DFT (PBEsol) predicts that InCrO2 (C2/m) has a lattice constant a of 5.069 Å, a lattice constant b of 2.990 Å, a lattice constant c of 6.754 Å, a density of 6.646 g/cm³, a mean distance to the nearest neighbour of 2.055 Å and a β of the conventional cell of 104.0 °. r2SCAN meta-GGA gives Ti<sub>2</sub>Cu<sub>3</sub> (P4/nmm) (+1.12% shear strain between [100] and [001]) a net moment of 0.08 μB/atom. r2SCAN+D3(BJ) predicts that Cs<sub>2</sub>AgBiBr<sub>6</sub> double perovskite (at 4.5 GPa) has a hole mass (harmonic mean over directions) of 0.299 m_e. r2SCAN+rVV10 predicts that Mo<sub>3</sub>Rh<sub>2</sub>Cu<sub>3</sub> (R32) has a density of states within about 0.2 eV of the Fermi level of 0.732 states/eV per atom. PET-OMat-S (machine-learned potential) gives La<sub>3</sub>VSb<sub>5</sub> (P6<sub>3</sub>/mcm) a lowest optical phonon at the zone centre (negative if imaginary) of 38.06 cm⁻¹. DFT-LDA predicts that Fe<sub>5</sub>In (P-3m1) has a density of states within about 0.2 eV of the Fermi level of 0.696 states/eV per atom, a spin polarisation near the Fermi level of -15.61 % and a largest spin moment on one atom of 2.287 μB. DFT (PBEsol) predicts that Mn<sub>2</sub>Co<sub>3</sub>Ni<sub>5</sub> (P4/mmm) (on the lattice of Mn2Pt3Ni5) has a net moment of 1.62 μB/atom. r2SCAN+rVV10 gives Mn<sub>2</sub>MoSeTe<sub>5</sub> (Cm) (remark: doubtful) a volume of 25.9 Å³/atom. MACE-MPA-0 (machine-learned potential) predicts that MoMn3Te4 (P-43m) has a volume of 27.6 Å³/atom. r2SCAN+rVV10 predicts that Os<sub>4</sub>Rh<sub>5</sub> (I4/mmm) has a density of states within about 0.2 eV of the Fermi level of 0.773 states/eV per atom. EV93 gives SnPt<sub>2</sub>S<sub>3</sub>Se<sub>3</sub> (P3m1) (remark: doubtful) a mean electron mass of 0.53 m_e. DFT (PBEsol) gives Zr<sub>5</sub>NbC<sub>5</sub> (C2/m) (-0.75% uniaxial strain along [001]) a volume of 13.4 Å³/atom. LDA+SOC predicts that KLaCl<sub>4</sub> (P4/mmm) has an elastic constant C33 of 48.02 GPa, an elastic constant C44 of 11.06 GPa, a Poisson's ratio (Hill average) of 0.305, a longitudinal speed of sound in a polycrystal of 4.177 km/s, a transverse speed of sound in a polycrystal of 2.212 km/s and an elastic Debye temperature of 246.3 K. HSE06 hybrid DFT gives Mn<sub>2</sub>Ru<sub>2</sub>PtNi<sub>3</sub> (C2/m) (on the lattice of Mn2Fe2PtNi3) a computed band gap of 0.00 eV. DFT (PBEsol) predicts that Nb<sub>2</sub>AsP (Cm) (-1.5% uniaxial strain along [001]) has a density of states within about 0.4 eV of the Fermi level of 0.273 states/eV per atom, an energy relative to the unstrained cell of 2.672 meV/atom and a uniaxial stress, positive in tension of -3.426 GPa. DFT-LDA gives BeSnSi<sub>2</sub>As<sub>4</sub> (I-4) a density of states within about 0.2 eV of the Fermi level of 0.519 states/eV per atom. HSE06 hybrid DFT gives PNO (I2<sub>1</sub>2<sub>1</sub>2<sub>1</sub>) a bulk modulus of 55 GPa. In experiments on PNO (cristobalite-type, I-42d), the bulk modulus is 80 GPa (298 K, rough Birch-Murnaghan fit to all P-V data, including above the 12-20 GPa transition, synchrotron X-ray diffraction compression). SevenNet-l3i5 (machine-learned potential) predicts that InGaAl₂Sb₄ (R3m) has an elastic constant C44 of 13.62 GPa, a Poisson's ratio (Hill average) of 0.318, a Vickers hardness (empirical estimate) of 2.362 GPa, a longitudinal speed of sound in a polycrystal of 3.514 km/s, a transverse speed of sound in a polycrystal of 1.814 km/s and an elastic Debye temperature of 191.1 K. PET-OMat-S (machine-learned potential) predicts that Mg<sub>4</sub>ZrTaFe<sub>2</sub>Rh<sub>8</sub> (I4/mmm) has a bulk modulus of 161 GPa. DFT-LDA predicts that CuSbF6 (Fm-3m) has an energy of formation of -2.17 eV/atom. HSE06+D3(BJ) gives C<sub>4</sub>H<sub>10</sub>F<sub>4</sub>GeS<sub>2</sub> (P2<sub>1</sub>/c) (at 1.5 GPa) (remark: doubtful) a mean electron mass of 2.92 m_e. DFT-LDA predicts that VRu<sub>3</sub>O<sub>8</sub> (C2/m) (at 5 GPa) has a volume of 9.7 Å³/atom. r2SCAN meta-GGA gives BeNaAgSiSe<sub>4</sub> (C2) an energy relative to the I-4 order with 100% unlike pairs of 32.36 meV/atom. rVV10 predicts that C<sub>6</sub>H<sub>5</sub>BrN<sub>2</sub> (P-1) (at 2 GPa) has a volume of 10.6 Å³/atom. DFT (PBEsol) predicts that Y<sub>2</sub>FeC<sub>2</sub> (C2/m) (spins ferromagnetic) has a volume of 15.1 Å³/atom. r2SCAN meta-GGA predicts that Sc<sub>4</sub>RhAu<sub>2</sub>Ga (R-3m) has a volume of 18.6 Å³/atom. r2SCAN meta-GGA predicts that B1 YN has a volume of 14.7 Å³/atom. Measurements on it find a volume of 14.50 Å³/atom (diffraction). r2SCAN meta-GGA gives Y<sub>2</sub>Pt<sub>3</sub>Pd<sub>3</sub> (Pmmm) (on the lattice of Sc2Pt3Pd3) a computed band gap of 0.00 eV. DFT (PBEsol) predicts that V<sub>3</sub>MnGa<sub>2</sub>C<sub>2</sub> (P-3m1) (P-3m1 order with 17% unlike pairs) has a density of states within about 0.4 eV of the Fermi level of 0.652 states/eV per atom, a spin polarisation near the Fermi level of 9.21 %, a largest spin moment on one atom of 1.597 μB and an energy relative to the P3m1 order of 0.509 meV/atom. r2SCAN meta-GGA predicts that SrPb<sub>2</sub>Hf<sub>3</sub>O<sub>9</sub> (Cmmm) has an energy of formation of -3.13 eV/atom. DFT-LDA predicts that Ga<sub>4</sub>As<sub>3</sub>Bi (P-43m) has a volume of 24.6 Å³/atom. DFT (PBEsol) gives TaNbInC (P-3m1) a volume of 15.4 Å³/atom.